Computed values

| formula | symmetry | case | method | remark | result | observed |
|---|---|---|---|---|---|---|
| Zr5WZn2 | I4/mmm, tetragonal | -2% biaxial strain parallel to (110) | r²SCAN | - | DOS within ~0.2 eV of EF 1.052 states/eV per atom; strain energy Es 0.782 meV/atom; mean in-plane stress σ∥ (positive = tensile) -0.614 GPa | - |
| ThTeF2 | Pmmn, orthorhombic | - | SCAN | doubtful | harmonic mean of the directional hole effective masses 0.467 m_e | - |
| V3PO7 | R3m, rhombohedral | two-up, one-down spin sequence | PBEsol | - | largest local magnetic moment (spin contribution) 1.718 Bohr magnetons; energy with respect to the calculation started from parallel spins 59.10 meV per V atom | - |
| FeN3O3Br | P63mc, hexagonal | - | r2SCAN+D3(BJ) | - | atomic volume 17.4 Å³/atom | - |
| Sr3Fe2SnS9 | P-3m1, trigonal | - | PBEsol | - | density 4.177 g cm⁻³; mean nearest-neighbour (NN) spacing 2.479 Å; unit cell dimension a 6.680 Å; c-axis length 8.041 Å; ⟨dNN⟩ (S site, 2-fold coordination) 2.355 Å | - |
| Y2ScInP4 | I-4m2, tetragonal | - | GAM | doubtful: it includes the strain energy of another functional's geometry | E_f -0.56 eV per atom | - |
| TiCuSi | P63/mmc, hexagonal | - | HSE12s | - | calculated Eg 0.00 eV | - |
| B19 TiPd | Pmma | -1.2% uniaxial strain along [100] | r²SCAN | - | atomic volume 15.4 Å³/atom | unstrained TiPd (Pm-3m): volume 16.08 Å³/atom (diffraction) |
| C2H3AuClN | P21/m | at 1 GPa | HSE06+D3(BJ) | - | calculated Eg 4.29 eV | - |
| ZrTiVN3 | P3m1, trigonal | - | WC | - | DOS within ~0.2 eV of EF 0.524 states/eV per atom | - |
| Ni2SbPO8 | Imm2 | - | PBEsol | without LO-TO splitting | maximum zone-center phonon frequency (no LO-TO splitting) 814 cm-1 | - |
| SnSiC2 | Pmm2 | - | PBEsol | - | atomic volume 14.5 Å³/atom | - |
| Pd2Si3 | P63/mmc, hexagonal | - | PBEsol+DMFT | - | largest screened d-shell local moment in the paramagnetic phase 0.019 Bohr magnetons; largest instantaneous d-shell magnetic moment 0.783 Bohr magnetons; ratio of the quasiparticle effective mass to the band mass 1.008 | - |
| CaF2 (calcium fluoride) | Fm-3m, cubic | +0.5% uniaxial deformation along [111] | TASK | - | average electron effective mass 2.23 m_e | - |
| DySH | P-6m2 | - | MACE-MPA-0 (machine-learned potential) | - | C44 61.82 GPa; Poisson's ratio νH in the Hill approximation 0.222; polycrystalline longitudinal sound velocity 5.308 km/s; vt (polycrystal) 3.172 km/s; Debye temperature from elastic constants 421.8 K | - |
| UPt4B | P6/mmm, hexagonal | - | MACE-MPA-0 (machine-learned potential) | - | atomic volume 16.5 Å³/atom | - |
| RePt2SSe5 | P3m1, trigonal | - | r2SCAN+rVV10 | doubtful | atomic volume 20.9 Å³/atom | - |
| FeV2TeS5 | Cm, monoclinic | - | vdW-DF | - | net magnetization 0.19 μB/atom | - |
| FeCoSi | Pnma, orthorhombic | external pressure of 2.5 GPa | HSE06 | - | calculated Eg 0.00 eV | - |
| ordered W0.75Mo0.25SeTe | Cm, monoclinic | uniaxial [100] strain of +2%, laterally clamped | r2SCAN+D3(BJ) | - | strain energy Es 1.032 meV/atom; uniaxial stress (+ tensile, − compressive) 0.768 GPa | - |
| Au2AsPS8 | P-4, tetragonal | - | MACE-MPA-0 (machine-learned potential) | - | bulk modulus K 17 GPa | - |
| Cu3NbTe4 | I-42m | - | r²SCAN | - | density 6.103 g cm⁻³; mean nearest-neighbour (NN) spacing 2.588 Å; unit cell dimension a 6.018 Å; c-axis length 11.93 Å; ⟨dNN⟩ (Te site, 4-fold coordination) 2.599 Å | - |
| Pd5Ni | P-62m, hexagonal | - | r²SCAN | - | atomic volume 14.4 Å³/atom | - |
| NbPt2Se4Te2 | Cm, monoclinic | -0.5% uniaxial deformation along [010] | r2SCAN+rVV10 | - | unit cell dimension a 19.14 Å; b lattice parameter 3.685 Å; c-axis length 6.070 Å; density 8.179 g cm⁻³; mean nearest-neighbour (NN) spacing 2.548 Å; minimum first-shell distance around Se 2.445 Å | - |
| FeAlSn | I4mm | - | LDA | - | orbital magnetic moment μL of the most magnetic species 0.049 Bohr magnetons | - |
| Fe5Ni6Si | C2/m, monoclinic | - | MACE-MPA-0 (machine-learned potential) | - | softest optical mode frequency at q = 0 (negative if unstable) 109.1 cm-1 | - |
| MnPd | P4/mmm, tetragonal | +2% biaxial strain parallel to (001) | LDA | not the ground state | net magnetization 2.11 μB/atom | - |
| FeCoMn | Pnma, orthorhombic | +2% uniaxial deformation along [010] | r²SCAN | - | DOS within ~0.4 eV of EF 1.217 states/eV per atom; strain energy Es 6.802 meV/atom; uniaxial stress (+ tensile, − compressive) 10.46 GPa | - |
| CoPt4Ni3Si4 | Pm, monoclinic | - | LDA | - | DOS within ~0.4 eV of EF 0.314 states/eV per atom | - |
| C4H16Cl6N2Pt | Immm, orthorhombic | external pressure of 2 GPa | r2SCAN+D3(BJ) | - | atomic volume 11.4 Å³/atom | - |
| C7H3BrN4 | P21, monoclinic | external pressure of 1.5 GPa | rVV10 | doubtful: the cell isn't fully relaxed | average electron effective mass 3.10 m_e | - |
| Mn2Ga3 | P-3m1, trigonal | ferromagnetic (11-20) sheets with alternating magnetization | BEEF-vdW | doubtful: it includes the strain energy of another functional's geometry | energy referenced to the solution from a ferromagnetic initial guess 95.30 meV per Mn atom | - |